Simulation summary

## PrAlO₃ (space group R3̄c)
HISS results
maximum site-projected spin moment: 1.920 μB

## PrVO₃ (space group Pm3̄m)
HSE06 results
maximum site-projected spin moment: 1.935 μB
experiment: PrVO3 (P21/c): ordered moment = 1.62 μB (single crystal, for Pr, 10 K, single-crystal neutron diffraction)

## (112̄0) RbNiInCl₆ surface (space group P312), t_film = 12.7 Å
r²SCAN results
maximum site-projected spin moment: 1.626 μB

## MgRuO₄, (001)-oriented slab, approximately 8 Å in thickness, {101}-oriented in the parent tetragonal frame, selenium in place of the outermost oxygen
HSE06 results
maximum site-projected spin moment: 1.109 μB

## GdAlO₃ perovskite (space group Pnma), Cd substitutional on Al (Cd_Al), 12.5% Cd substitution
GGA-PBEsol results
maximum site-projected spin moment: 6.866 μB

## (001) wolframite-type FeVO₄ surface, t_film = 7.1 Å
GGA-PBEsol results
remark: not the ground state
maximum site-projected spin moment: 3.661 μB

## Cs₇Fe₄F₁₅ (space group P2₁/c)
LDA+U results
maximum site-projected spin moment: 3.725 μB

## 6H-perovskite Ba₃CaRu₂O₉
HSE06 results
remark: not the ground state; doubtful
maximum site-projected spin moment: 1.157 μB

## NaMnCl3 (space group R-3), (10-11) surface, 5.4 Å film
HSE06 results
remark: doubtful: the result may have an error that comes from the set-up or the analysis
maximum site-projected spin moment: 4.526 μB

## beta-Mg₂SiO₄, Mo substitutional on Mg (Mo_Mg) (site 2 of 3), sublattice concentration 1/16
HSE06 results
remark: doubtful: differences from other cells or methods may come from unequal k-meshes, smearings or other settings
maximum site-projected spin moment: 1.256 μB

## MgCrGaS₄ (space group Imma), neutral Cr vacancy (V_Cr), 28-atom host supercell
r²SCAN results
maximum site-projected spin moment: 2.873 μB

## HgCrF₆ (space group R3̄)
r2SCAN+rVV10 results
maximum site-projected spin moment: 1.718 μB